PET-OMAD-S (machine-learned potential) run on Cs2TlGaCl6 (P4/mmm) finished: G_VRH = 10.81 GPa, modulus of elasticity (Hill average) = 28.51 GPa, C11 = 47.43 GPa, C12 = 15.25 GPa, C13 = 15.62 GPa, C33 = 48.84 GPa
BEEF-vdW run on Ti7In4 (No. 166), uniaxial [0001] strain of +1%, laterally clamped (remark: doubtful) finished: magnetization M = 0.16 Bohr magnetons per atom
MACE-MPA-0 (machine-learned potential) run on IrCo2PtAl4 (No. 166) finished: formation energy = -0.77 eV per atom
HSE06+D3(BJ) run on C10H8I2N2Pt (No. 15), P = 6 GPa (remark: doubtful) finished: direction-averaged hole mass m_h (harmonic mean) = 1.799 m0
r2SCAN run on Cr3Mo3Sn2 (No. 148) finished: average DOS within approximately ±0.4 eV of the Fermi level = 0.767 states/eV per atom
LDA run on SrCo2SiGe (No. 107), constrained to the SrRh2SiGe lattice finished: theoretical E_g = 0.00 eV
LDA+U run on ilmenite-type NiTiO3 finished: magnetization M = 0.00 Bohr magnetons per atom [observed: saturation moment per atom = 0.446 μB (in a saturating field, 1.5 K, pulsed-field magnetisation)]
PBEsol run on monoclinic NaHO (No. 11) (remark: doubtful) finished: Poisson's ratio from the Hill-averaged bulk and shear moduli = 0.262, isotropic aggregate V_S = 2.791 km/s
PET-MAD-S 1.6 (machine-learned potential) run on ScNi2Pt2Au (No. 44), biaxially strained by +1.6% in the (001) plane finished: E_strained − E_unstrained = 5.422 meV per atom, average in-plane stress (σ_xx + σ_yy)/2 (tensile > 0) = 3.476 GPa
r2SCAN run on LaAuS2 (No. 58) finished: theoretical E_g = 1.93 eV
PET-OMat-S (machine-learned potential) run on Rh5GaAs (No. 123) finished: bulk modulus K = 195 GPa
TPSSh run on Cu2CdSnS4 (C2) finished: theoretical E_g = 0.73 eV [observed: Cu2CdSnS4 (tetragonal, I-42m): band gap = 1.38 eV]